[r²SCAN] V2AlC MAX phase in P63/mmc, +3% uniaxial strain along [0001]: lattice constant a = 2.867 Å, length of lattice vector c = 13.51 Å, crystallographic density Dx = 4.864 g/cm3, mean nearest-neighbor separation = 2.205 Å, shortest bond length from V to its first coordination sphere = 2.013 Å, longest V–X distance (X = first-shell neighbor) = 2.013 Å [experimental value: unstrained V2AlC (P63/mmc): a = 2.918 Å (powder, X-ray diffraction), density 4.81 g/cm³ (polycrystal)]
[r²SCAN] cubic KLaHf2O6 in Fm-3m, No. 225, external pressure of 6 GPa: lattice constant a = 8.134 Å, crystallographic density Dx = 7.788 g/cm3, mean nearest-neighbor separation = 2.202 Å, shortest bond length from O to its first coordination sphere = 2.033 Å, longest O–X distance (X = first-shell neighbor) = 2.033 Å, relative volume change = -3.069 %
[GGA-PBEsol] fcc Er: lattice constant a = 4.949 Å, crystallographic density Dx = 9.163 g/cm3, mean nearest-neighbor separation = 3.500 Å, shortest bond length from Er to its first coordination sphere = 3.500 Å, longest Er–X distance (X = first-shell neighbor) = 3.500 Å [experimental value: Er (hcp, P63/mmc): density 9.05 g/cm³ (293 K)]
[GGA-PBE] Hf4PdCd in C2/m: lattice constant a = 12.26 Å, unit cell dimension b = 3.243 Å, length of lattice vector c = 6.501 Å, crystallographic density Dx = 12.41 g/cm3, mean nearest-neighbor separation = 2.978 Å, β (conventional cell) = 105.0 degrees
[rev-vdW-DF2] rhombohedral Sn2Si3C4Ge in R3m, No. 160, external pressure of 6 GPa: lattice constant a = 3.143 Å, length of lattice vector c = 48.93 Å, crystallographic density Dx = 5.263 g/cm3, mean nearest-neighbor separation = 2.000 Å, shortest bond length from Sn to its first coordination sphere = 2.060 Å, longest Sn–X distance (X = first-shell neighbor) = 2.251 Å
[DFT-LDA] orthorhombic Mg2PtO4 in Imma, No. 74, -0.75% axial strain in the [001] direction: lattice constant a = 5.885 Å, unit cell dimension b = 6.115 Å, length of lattice vector c = 8.355 Å, crystallographic density Dx = 6.797 g/cm3, mean nearest-neighbor separation = 1.981 Å, shortest bond length from O to its first coordination sphere = 1.929 Å
[r²SCAN] InGa3Al2N6 in Cm, +2% uniaxial strain along [010]: lattice constant a = 11.79 Å, unit cell dimension b = 3.272 Å, length of lattice vector c = 7.605 Å, crystallographic density Dx = 5.415 g/cm3, mean nearest-neighbor separation = 1.937 Å, shortest bond length from In to its first coordination sphere = 2.087 Å
[PBE+U] orthorhombic YMn3Fe4O12 in Immm, No. 71: lattice constant a = 7.510 Å, unit cell dimension b = 7.518 Å, length of lattice vector c = 7.531 Å
[GGA-PBE] ZrSnSSe3, two-dimensional (2D) nanosheet, uniaxial ε = +1.2% along the shortest lattice translation: lattice constant a = 3.803 Å, unit cell dimension b = 6.674 Å, mean nearest-neighbor separation = 2.631 Å, thickness d from the bottommost to the topmost atom = 3.263 Å, shortest bond length from Zr to its first coordination sphere = 2.512 Å, longest Zr–X distance (X = first-shell neighbor) = 2.806 Å
[GGA-PBEsol] rhombohedral MoCoNiSi3 in R3m, No. 160, ε_biax = +1.6% in the (0001) plane: lattice constant a = 3.839 Å, length of lattice vector c = 19.25 Å, crystallographic density Dx = 6.039 g/cm3, mean nearest-neighbor separation = 2.349 Å, shortest bond length from Ni to its first coordination sphere = 2.349 Å, longest Ni–X distance (X = first-shell neighbor) = 2.481 Å
[GGA-PBE] tetragonal HfZrN2 in P4/nmm, No. 129, ε_biax = -1% in the (001) plane: lattice constant a = 3.195 Å, length of lattice vector c = 9.181 Å, crystallographic density Dx = 10.55 g/cm3, mean nearest-neighbor separation = 2.256 Å, shortest bond length from Hf to its first coordination sphere = 2.253 Å, longest Hf–X distance (X = first-shell neighbor) = 2.277 Å
[PBE+U] Sr4V2BiO9 in Cm: lattice constant a = 5.467 Å, unit cell dimension b = 30.46 Å, length of lattice vector c = 3.864 Å, β (conventional cell) = 134.1 degrees